DFT results

## hcp palladium (P63/mmc)
MEAM (force field) results
VRH shear modulus G: 52.82 GPa
E_Hill: 145.3 GPa
E − E_fcc: 19.97 meV/atom
Poisson's ratio (Voigt–Reuss–Hill average): 0.376
longitudinal wave velocity of the polycrystalline aggregate: 4.700 km s⁻¹
polycrystalline transverse sound velocity: 2.098 km s⁻¹
lab value: Pd (Fm-3m): Poisson's ratio = 0.39 (polycrystal, 295 K), longitudinal speed of sound = 4.68 km/s (polycrystal); Pd (fcc, Fm-3m): shear modulus = 44 GPa, Young's modulus = 121 GPa (293 K, dynamic), transverse speed of sound = 1900 m/s

## Hf3Si3N8 (P-6)
PET-OMat-S+D3(BJ) (machine-learned potential) results
VRH shear modulus G: 40.03 GPa
E_Hill: 109.8 GPa
stiffness matrix element C11: 186.4 GPa
stiffness matrix element C12: 138.9 GPa
stiffness matrix element C13: 81.08 GPa
stiffness matrix element C33: 318.6 GPa

## Li2MnCoP2 (P-4m2)
MACE-MPA-0 (machine-learned potential) results
VRH shear modulus G: 43.89 GPa
E_Hill: 109.2 GPa
stiffness matrix element C11: 148.9 GPa
stiffness matrix element C12: 50.64 GPa
stiffness matrix element C13: 45.79 GPa
stiffness matrix element C33: 84.80 GPa

## Nb2Hf2ZrN5 (R3m)
PET-OMAD-S (machine-learned potential) results
VRH shear modulus G: 140.4 GPa
E_Hill: 357.6 GPa
stiffness matrix element C11: 436.2 GPa
stiffness matrix element C12: 145.0 GPa
stiffness matrix element C13: 204.3 GPa
stiffness matrix element C33: 388.6 GPa